Simulation summary

According to PBE, a (100)-oriented slab of TiZrSi2 (thickness ≈ 8 Å, indices referred to the ordered cell) has a WF of 3.7 eV. At the optB86b-vdW level, Pb incorporated on the Ag sublattice (Pb_Ag) (next to 6 Ag and 6 Al) in Al5Cu2Ag5 (#156) (x_Pb = 6.67%) shows a density of states within about 0.4 eV of the Fermi energy of 0.312 states/eV per atom. According to optB88-vdW, B2 RhFe (110) (#221) (12.8 Å thick layer) (remark: doubtful: it includes the strain energy of another functional's geometry) has a surface energy per unit area of 2.2 J/m^2. At the r2SCAN level, HgCd2STe2 (010) (#44) (8.9 Å thick layer) shows a calculated direct gap E_g,dir of 1.266 eV. At the GFN1-xTB (tight binding) level, GaIn2AlP4 (#6) shows a K_0 of 72 GPa. According to LDA, the (11-20) surface of Zn3S2Se (P3m1) (3.9 Å film) has an electron affinity χ of 3.6 eV. According to vdW-DF-cx, IrRu2 (001) (#12) (18.7 Å thick layer) (remark: doubtful: it includes the strain energy of another functional's geometry) has a surface energy per unit area of 3.8 J/m^2. According to AM05, ReNbSi (10-10) (#189) (17.9 Å thick layer) has a density of states within about 0.2 eV of the Fermi energy of 0.558 states/eV per atom. At the rev-vdW-DF2 level, Br substituting for S in NbWS2Se2 (P-6m2) (1 in 8) shows a density of states within about 0.4 eV of the Fermi energy of 0.468 states/eV per atom. At the PBE level, Pb2SSe (11-20) (#166) (8.6 Å thick layer) shows a surface energy per unit area of 0.2 J/m^2. At the MACE-MPA-0+D3(BJ) (machine-learned potential) level, Ga2AlInO6 (#146) shows a K_0 of 197 GPa. As measured, Mo (Im-3m) has a volume of 15.57 Å³/atom (diffraction). According to SevenNet-0 (machine-learned potential), body-centered cubic Mo has a volume per atom of 16 Å³ per atom. Measurements on NiRbCl3 (P63/mmc) find a C11 of 37.1 GPa (295 K, Brillouin scattering) and a C33 of 54.2 GPa (at room temperature, by Brillouin scattering). At the PBEsol level, hexagonal perovskite NiRbCl3 (remark: not the ground state) shows a Hill-averaged shear modulus G_H of 6.85 GPa, an E_Hill of 18.48 GPa, a C11 of 35.23 GPa, a C12 of 11.92 GPa, a C13 of 8.53 GPa and a C33 of 56.56 GPa. According to PBEsol+SOC, alpha-quartz GeO2 (0001) (#152) (13.3 Å thick layer) has an electron affinity χ of 4.9 eV. At the MACE-MPA-0 (machine-learned potential) level, Al2NiCo (100) (#4) (13.7 Å thick layer) shows a surface energy per unit area of 1.9 J/m^2. According to EAM (force field), the (010) surface of CoAgCu3 (Imm2) (3.6 Å film) has a surface energy per unit area of 1.6 J/m^2.